Calculated properties

tetragonal LiAg2BN2 (I4/mmm, tetragonal) | GGA-PBEsol | cell volume per atom 13.6 Å³ per atom
tetragonal Fe (I4/mmm, tetragonal), +1.6% isotropic strain within the (001) plane | EAM (force field) (remark: doubtful: it relaxed to a cell whose proportions differ from the given one's by over 8%) | max. Γ phonon freq. (computed cell) 318.2 cm-1 | ΔE vs. the undeformed cell -1.842 meV/atom | avg. in-plane stress (+ = tension) -6.792 GPa
rhombohedral K4CdP2 (R-3m, rhombohedral), -1.6% [11-20] uniaxial strain | r²SCAN (remark: doubtful) | relative permittivity ε_r (electronic contribution, averaged over directions) 4.460 | n_avg (long-wavelength limit, mean over directions) 2.112
orthorhombic FePtPdNi (Pmmm, orthorhombic), -4.5% isotropic strain within the (010) plane | GGA-PBEsol | calculated band gap E_g 0.00 eV
rhombohedral In4GaP3Sb2 (R3m, rhombohedral), +1.5% isotropic strain within the (0001) plane | GGA-PBEsol | lattice constant a 4.335 Å | c 52.42 Å | mass per unit volume 5.054 g cm⁻³ | average nearest-neighbor distance 2.586 Å | shortest bond length from Sb to its first coordination sphere 2.645 Å | longest Sb–neighbour distance in the first coordination sphere 2.814 Å
GeSc2Se2Te2 (I-4m2) | LDA | formation energy per atom -1.04 eV atom⁻¹
orthorhombic La2Ag3Au3Al4 (Amm2, orthorhombic) | MACE-MPA-0 (machine-learned potential) | lowest q = 0 optical phonon frequency ν_opt (minus sign if imaginary) 26.81 cm-1
matlockite-type BaFCl (P4/nmm, tetragonal) | GGA-PBE | cell volume per atom 23.9 Å³ per atom; vs lab value: volume 23.25 Å³/atom (diffraction)
InAl5 (C2/m), +1.5% uniaxial strain along [001] | SevenNet-l3i5 (machine-learned potential) | ΔE vs. the undeformed cell 0.479 meV/atom | uniaxial stress σ (positive in tension) 0.514 GPa
monoclinic LaAlTa2S8 (Cm, monoclinic), -2% isotropic strain within the (001) plane | PET-OMat-S (machine-learned potential) | cell volume per atom 23.6 Å³ per atom
orthorhombic In2AuSb3 (Imm2, orthorhombic), at the lattice parameters of In2GaSb3 | PBE+D3 | D(E) averaged from about 0.2 eV below to about 0.2 eV above E_F 0.550 states/eV per atom
cubic NiCu3 (Fm-3m, cubic) | PET-OMat-S (machine-learned potential) | cell volume per atom 11.5 Å³ per atom